Computed values

formula; symmetry; functional; remark; result; measured
KSb5S8; Pc; DFT-LDA; -; "length of lattice vector a 8.002 angstrom; cell parameter along the b axis 19.038 angstrom; lattice parameter c 11.618 angstrom; β angle 131.08 deg"; -
alpha-P4S3; -; revTPSS; it relaxed far from the starting structure; "length of lattice vector a 11.857 angstrom; cell parameter along the b axis 10.627 angstrom; lattice parameter c 18.639 angstrom"; a = 10.456, b = 9.548, c = 13.625 Å (diffraction, on the paper's own axes)
demicheleite-(I) (BiSI); Pnma; DFT (PBEsol); -; "length of lattice vector a 8.460 angstrom; cell parameter along the b axis 4.127 angstrom; lattice parameter c 10.288 angstrom"; a = 8.46, b = 4.14, c = 10.15 Å (diffraction, on the paper's own axes)
K3Ta2AsS11; Cc; BEEF-vdW; -; "length of lattice vector a 14.631 angstrom; cell parameter along the b axis 12.931 angstrom; lattice parameter c 9.794 angstrom; β angle 99.24 deg"; -
ErAu; Pm-3m; DFT (PBEsol); -; length of lattice vector a 3.509 angstrom; a = 3.527 Å (diffraction)
Cs2ZnGe3Te8; P212121; RPBE; it relaxed far from the starting structure; "length of lattice vector a 8.528 angstrom; cell parameter along the b axis 16.683 angstrom; lattice parameter c 19.117 angstrom"; a = 8.134, b = 13.114, c = 18.826 Å (293 K, diffraction, on the paper's own axes)
ZnCr2O4; Fd-3m; PBE0; -; length of lattice vector a 8.319 angstrom; a = 8.317 Å (cubic spinel, powder, 300 K, X-ray diffraction)
Ce15B8N25; R-3c; r2SCAN+D4; -; "length of lattice vector a 14.179 angstrom; lattice parameter c 20.852 angstrom"; a = 14.5, c = 21.155 Å (diffraction)
rock-salt LaN; -; RPBE; -; length of lattice vector a 5.348 angstrom; a = 5.3 Å (NaCl type)
Lu5In3; P63/mcm; AM05; -; "length of lattice vector a 8.775 angstrom; lattice parameter c 6.272 angstrom"; -
CsCuZrS3; Cmcm; optB86b-vdW; -; "length of lattice vector a 3.763 angstrom; cell parameter along the b axis 15.276 angstrom; lattice parameter c 9.796 angstrom"; a = 3.781 Å (single crystal, 293 K, single-crystal X-ray diffraction, on the paper's own axes)
Cs3Bi2I6Cl3; P-3m1; DFT (PBEsol); -; "length of lattice vector a 8.187 angstrom; lattice parameter c 9.927 angstrom"; a = 8.244, c = 10.034 Å (trigonal layered <111> halide perovskite, 300 K, synchrotron powder XRD refinement)